Simulation summary

At the r²SCAN level, LaSc5Zn4 [P4/mmm] shows an absorption of a small sphere in water (400 to 700 nm) of 20 μm²/μm³ and an absorption of a small sphere in water (700 to 1350 nm) of 6.0 μm²/μm³.
According to r²SCAN, Ba2CrNbO6 [P63/mmc] has a Curie Weiss temperature of -337 K.
At the r²SCAN level, KNaHfO3 (potassium sodium hafnium oxide) [C2/c] shows a mean electron effective mass of 0.50 electron masses.
At the r²SCAN level, Na2PbTeO6 [Pnn2] shows a distance to the next valence band of 0.01 eV.
According to r²SCAN, Ba2PtAu3In4 intermetallic [P-4m2] has a field gradient Vzz (Ba) of 0.40 ×10²¹ V/m², a field gradient's asymmetry (Ba) of 0.89, a quadrupole coupling size (Ba) of 2.27 MHz and a highest NQR line (Ba) of 1.28 MHz.
According to r²SCAN, Y2BeAlBO7 [P21] has a mean Bader charge (Y) of 2.28 e, a mean Bader charge (Be) of 1.75 e, a mean Bader charge (Al) of 2.57 e, a mean Bader charge (B) of 2.43 e and a mean Bader charge (O) of -1.62 e.
According to r²SCAN, Sr3Pt7Zn2 intermetallic [R-3m] has a unscreened plasma energy of free electrons of 3.13 eV, a least unscreened plasma energy over polarisations of 2.42 eV, a lowest plasmon of 11.87 eV, a plasmonic quality −ε1/ε2 at 633 nm of 0.24, a sunlight absorbed by an opaque piece of 41 % and a daylight through a 10 nm film of 24 %.
At the r2SCAN+rVV10 level, C4H7GaO8 [Ibam] shows a nearest neighbours (H–O) of 0.97 Å, a nearest neighbours (H–C) of 1.10 Å, a nearest neighbours (C–O) of 1.24 Å and a nearest neighbours (Ga–O) of 1.91 Å.
At the r2SCAN+U level, TlCeIn2Br6 (thallium cerium indium bromide) [R3] shows a site moments (Ce) of 1.01 μB.
At the r2SCAN+rVV10 level, Ba2AgO (barium silver oxide) [P21/c] shows a formation energy of -1.45 eV per atom.
At the r²SCAN level, KCeNiS3 (potassium cerium nickel sulfide) [Cmcm] shows a formation energy of -1.56 eV per atom.
At the r²SCAN level, La3Mn2N6 (lanthanum manganese nitride) [I4/mmm] shows an electrons per atom (filled shells, La 5d) of 1.4, a band centre from the Fermi level (filled shells, La 5d) of -2.72 eV, an electrons per atom (filled shells, La 4f) of 0.2, a band centre from the Fermi level (filled shells, La 4f) of -1.69 eV, an electrons per atom (filled shells, Mn 3d) of 5.1 and a band centre from the Fermi level (filled shells, Mn 3d) of -3.21 eV.
According to r2SCAN+rVV10, CeYGeCl2 [P3m1] has an electron mass (in the ab plane) of 0.32 m_e and an electron mass (along c) of 0.93 m_e.
At the HSE level, tetragonal AGS shows a calculated least direct gap of 2.25 eV and a calculated band gap with spin-orbit coupling of 2.24 eV. In the lab, it shows a band gap of 2.64 eV (optical absorption edge) and a band gap of 2.67 eV (powder, UV-visible diffuse reflectance).
At the r2SCAN shifted to the HSE06 gap with spin–orbit coupling level, ordered Rb0.5Na0.5I [R-3m] shows a refractive index at 589 nm (across c) of 1.82 and a refractive index at 589 nm (along c) of 1.83.
According to r2SCAN+rVV10, AgPdCl6 [C2/c] has an electron mass within layers of 6.8 m_e, an electron density of states mass of 13 m_e, an effective density of conduction states at 300 K of 1.2e+21 per cm³, a distance to the next conduction band of its spin of 0.49 eV, a hole mass of 2.3 m_e and a hole mass within layers of 2.4 m_e.